Simulation summary

Sc3P2 [P4/m, tetragonal], under biaxial strain of -0.5% in the (001) plane by SevenNet-l3i5 (machine-learned potential) -> volume 19.0 Å³ per atom
NbMoO4 [Pmn21, orthorhombic] by PET-MAD-S 1.6 (machine-learned potential) -> volume 11.4 Å³ per atom
Ti2PtPdSi2 [Pmn21] by PET-OMat-S (machine-learned potential) -> volume 14.9 Å³ per atom
Ge3Sn3N8 [Pm], -1% uniaxial strain along [001] by GGA-PBE -> volume 14.8 Å³ per atom
Ni7Al2Ga2 [P-6m2] by MACE-MPA-0 (machine-learned potential) -> volume 12.5 Å³ per atom
TaGe2Sb [R3m], +3% biaxial strain in the (0001) plane by GGA-PBE -> volume 22.4 Å³ per atom
In5AlN6 [P3m1, trigonal] by GGA-PBE -> volume 15.2 Å³ per atom
cubic perovskite PbVO3, ferromagnetic order by GGA-PBE -> volume 11.9 Å³ per atom [measured: PbVO3 (P4mm): volume 13.49 Å³/atom (293 K, diffraction)]